DFT (r2SCAN) gives Al5PSb4 (Imm2) a volume of 27.4 A^3/atom.
MACE-MPA-0 (machine-learned potential) predicts that Zn5MgS4Se2 (P3m1) (+2% biaxial strain in the (0001) plane) has a volume of 22.5 A^3/atom.
DFT (PBEsol) predicts that Ba2NF (R-3m) (at 4 GPa) has a volume of 20.9 A^3/atom.
optB88-vdW gives CoRuY4 (I422) a volume of 23.6 A^3/atom.
DFT (r2SCAN) gives ZnBeTe2 (R3m) a volume of 25.6 A^3/atom.
As measured, unstrained Ta2Se (P4/nmm) has a volume of 18.67 Å³/atom (diffraction). HSE06+D3(BJ) gives Ta2Se (P4/nmm) (+0.8% uniaxial strain along [100]) a volume of 17.3 A^3/atom.
r²SCAN+D3(BJ) predicts that ZnSb2S (R3m) has a volume of 27.4 A^3/atom.
DFT-LDA predicts that GeBi2Se4 (R-3m) has a volume of 25.5 A^3/atom.
MACE-MPA-0 (machine-learned potential) gives Pd3Sr2 (Immm) a volume of 24.3 A^3/atom.
rVV10 gives AgBrCl (P21/m) a volume of 26.3 A^3/atom.
r²SCAN+rVV10 predicts that Ga2In3P4As (Imm2) has a volume of 23.7 A^3/atom.
DFT (PBEsol) gives Cd4ZnSTe4 (R3m) a volume of 30.9 A^3/atom.
DFT (r2SCAN) predicts that W3Nb2TaC3 (P3m1) has a volume of 13.2 A^3/atom.
DFT (r2SCAN) gives ZnTi2 (P-62m) a volume of 16.1 A^3/atom.
PET-OMat-S (machine-learned potential) gives GaSc3AlN5 (R3m) a volume of 10.6 A^3/atom.
DFT (PBEsol) gives Al2B3N5 (I-4m2) (at 2.5 GPa) a volume of 7.5 A^3/atom.